Compound & Space group & System & Method & Remark & Total magnetic moment per atom [μB per atom] & experiment \\
\hline
Ca$_{2}$LiO$_{9}$V$_{3}$ & C2 & - & PBE+U & - & 0.13 & - \\
Fe3Co2Mn & P-3m1 & +1.5% biaxial strain in the (0001) plane, other dimensions held & revPBE & - & 2.19 & - \\
LiLa3MnO7 & P21/m & - & r²SCAN & - & 0.00 & - \\
AuFeO3 & Cm & - & PBE+U & - & 0.01 & - \\
CoMn$_{2}$Ni$_{4}$Pd & Pmmm & on the lattice of Mn2PtPdNi4 & GGA-PBEsol & - & 1.30 & - \\
NiO$_{3}$Sc & R3 & on the lattice of GaNiO3 & GGA-PBE & doubtful: the cells may be in different spin or electronic states, so their differences needn't come from the stated change & 0.07 & - \\
CoMnNi$_{6}$ & P4/mmm & +0.8% biaxial strain in the (001) plane & DFT-LDA & - & 1.07 & - \\
Fe$_{2}$LiO$_{4}$Sc & P4/mmm & - & WC & - & 0.69 & - \\
In$_{2}$Mg$_{3}$Mn$_{3}$ & C2 & - & GGA-PBE & - & 0.00 & - \\
AlCuNiTi & P4mm & -1.2% biaxial strain in the (001) plane & GGA-PBEsol & - & 0.11 & - \\
L12 FePd$_{3}$ & Pm$\bar{3}$m & -1.2% biaxial strain in the (001) plane & PW91 & - & 1.05 & unstrained FePd3 (Pm-3m): saturation moment per atom = 1.09 μB (experimental moment per formula unit) \\
FeNi$_{2}$Pt & Pmmm & +1.6% biaxial strain in the (001) plane, other dimensions held & r²SCAN & - & 1.24 & - \\
CrO$_{6}$W & P4/mmm & -3% biaxial strain in the (001) plane & GGA-PBE & - & 0.02 & - \\
S$_{2}$Se$_{4}$V$_{3}$ & - & freestanding sheet, on the lattice of Sn3S2Se4 & DFT-LDA & - & 0.35 & - \\
Fe$_{5}$Sc & P6/mmm & at 6 GPa & r²SCAN & - & 1.91 & - \\
HfWTi2O8 & Pmmm & - & GGA-PBEsol & doubtful & 0.07 & - \\
Fe$_{2}$SnV & Ama2 & - & GGA-PBE & - & 0.96 & - \\
FeNi$_{3}$ & R$\bar{3}$m & +2% biaxial strain in the (0001) plane, other dimensions held & GGA-PBEsol & - & 1.10 & unstrained FeNi3 (Cu3Au type, Pm-3m): saturation moment per atom = 1.2 μB (ordered, approximate) \\
Co$_{2}$Fe$_{4}$Mn & Fmm2 & -0.8% biaxial strain in the (001) plane & GGA-PBE & - & 2.01 & - \\
Fe3CoTe4 & P-4m2 & -3% biaxial strain in the (001) plane & revTPSS & - & 0.89 & - \\
Ag$_{3}$CrO$_{3}$ & P4$_{2}$/mnm & - & PBE+U & - & 0.40 & - \\
Cu$_{2}$F$_{3}$ & R$\bar{3}$c & on the lattice of Ag2F3 & r²SCAN & - & 0.20 & - \\
Ag$_{4}$CrO$_{4}$ & Cmcm & - & r²SCAN & - & 0.18 & - \\
Ni$_{2}$PdPt & C2/m & +2% uniaxial strain along [100] & GGA-PBEsol & - & 0.50 & - \\